| Crystal | Space group | Method | Result | experimental value |
|---|---|---|---|---|
| smithsonite (ZnCO3) | R-3c | hybrid DFT (HSE06) | volume 9.5 Å^3/atom | volume = 9.39 Å³/atom (diffraction) |
| V5GaC2 | Immm, no. 71 | DFT (r2SCAN) | magnetic moment per atom 0.00 μB/atom | - |